Computed values

Q: What does revPBE+D3 give for malayaite (SnCaSiO5)?
A: The ΔEf is -2.51 eV/atom.

Task: estimate the HSE06 hybrid DFT result for ferruccite (sodium fluoroborate).
Answer: ΔEf -3.10 eV/atom
Experimentally, it has a formation enthalpy of -1774 kJ/mol (single crystal, 298 K).

Q: What does r²SCANh give for cubic CeRh3 intermetallic (space group Pm-3m)?
A: The net magnetization is 0.00 μ_B/atom.

Q: What does r2SCAN meta-GGA give for cubic TiCoSn intermetallic (space group F-43m) (remark: in its own antiferromagnetic order)?
A: The net magnetization is 0.00 μ_B/atom.
When TiCoSn (F-43m) is measured, the saturation moment per atom is 0.119 μB (C1_b half-Heusler).

Task: estimate the optB86b-vdW result for monoclinic CdBiO2Cl (space group P2_1/m).
Answer: ΔEf -1.34 eV/atom

Task: estimate the revTPSS result for face-centered cubic gold.
Answer: C33 199 GPa, C44 45.7 GPa and C66 45.7 GPa
Experiment gives it a C44 of 42 GPa (fcc, 298 K).

Task: estimate the SCAN result for hexagonal Zr5Pb3 intermetallic (space group P6_3/mcm).
Answer: ΔEf -0.50 eV/atom
In experiments on it, the formation enthalpy is -404 kJ/mol (give or take 0.032, by direct synthesis calorimetry).

Task: estimate the r²SCAN+rVV10 result for zinc-blende aluminum antimonide (remark: of the electrons alone, at long wavelengths).
Answer: refractive index 3.17 and birefringence δ 0.000
In experiments on AlSb (F-43m), the refractive index is 3.4 (zincblende, at 785 nm).

Q: What does HSEsol give for ErBiW2O9 (space group Pnma) (remark: 4f levels left out)?
A: The calculated bandgap energy is 4.03 eV.

Q: What does DFT (PBE) give for tetragonal Ni3P (trinickel phosphide) (space group I-4)?
A: The isotropic shear modulus is 56.7 GPa, the polycrystalline elastic modulus E is 156 GPa, the ν (polycrystalline) is 0.372, the C11 is 260 GPa, the C12 is 179 GPa and the C13 is 167 GPa.

Q: What does DFT (PBEsol) give for orthorhombic Os2Si3 (osmium sesquisilicide) (space group Pbcn)?
A: The ΔEf is -0.50 eV/atom.
When it is measured, the formation enthalpy is -49.5 kcal/mol (298 K).

Q: What does DFT (PBEsol) give for orthorhombic Rb4GeP4Se12 (space group Pca2_1)?
A: The cell volume per atom is 29.7 Å3/atom.
Experimentally, it has a volume of 30.18 Å³/atom (293 K, diffraction).

Task: estimate the HSE06 hybrid DFT result for titanium aluminum carbide 312 MAX phase (remark: the same as without the splitting, since it is a metal in HSE06).
Answer: frequency of the highest optical mode at Γ with LO–TO splitting 694 1/cm

Task: estimate the DFT-LDA result for CoP (space group Pnma).
Answer: cell volume per atom 10.8 Å3/atom
In the lab, it shows a volume of 11.66 Å³/atom (diffraction).

Task: estimate the DFT (PBEsol) result for tetragonal Mo5Si3 (space group I4/mcm).
Answer: a 9.603 Å and length of lattice vector c 4.872 Å
When Mo5Si3 (I4/mcm) is measured, a = 9.642, c = 4.909 Å.

Q: What does rVV10 give for clinopyroxene FeCaSi2O6?
A: The a is 10.019 Å, the unit cell dimension b is 8.938 Å, the length of lattice vector c is 5.234 Å and the β is 103.42 degrees.
Experimentally, FeCaSi2O6 (C2/c) has a = 9.851, b = 9.021, c = 5.252 Å (powder XRD, on the paper's own axes).

Task: estimate the rVV10 result for monoclinic lead bismuth selenide (Pb7Bi4Se13) (space group C2/m).
Answer: ΔEf -0.48 eV/atom

Task: estimate the r²SCAN+D4 result for cubic Cd4As2Br3 (space group Pa-3).
Answer: ΔEf -0.63 eV/atom

Task: estimate the PBE0 result for B2 RhGd.
Answer: spin contribution to the Gd magnetic moment 7.14 μB and spin contribution to the Rh magnetic moment 0.55 μB

Q: What does r²SCAN+D4 give for cubic Pd2HfGa intermetallic (space group Fm-3m)?
A: The cell volume per atom is 16.1 Å3/atom.

Task: estimate the B3LYP result for orthorhombic barium iodide.
Answer: calculated bandgap energy 5.04 eV

Q: What does SCAN give for dolomite CaMg(CO3)2 (space group R-3)?
A: The K0 is 102 GPa.
Experiment gives it a bulk modulus of 94.1 GPa (dolomite, single crystal, high-pressure single-crystal X-ray diffraction).

Task: estimate the r²SCANh result for Cs2MgSn3Se8 (space group P212121).
Answer: a 7.997 Å, unit cell dimension b 13.191 Å and length of lattice vector c 18.634 Å
Experiment gives it a = 7.905, b = 12.766, c = 18.474 Å (293 K, diffraction, on the paper's own axes).

Task: estimate the optB86b-vdW result for cubic potassium osmium oxide (KOs2O6) (space group Fd-3m).
Answer: net magnetization 0.00 μ_B/atom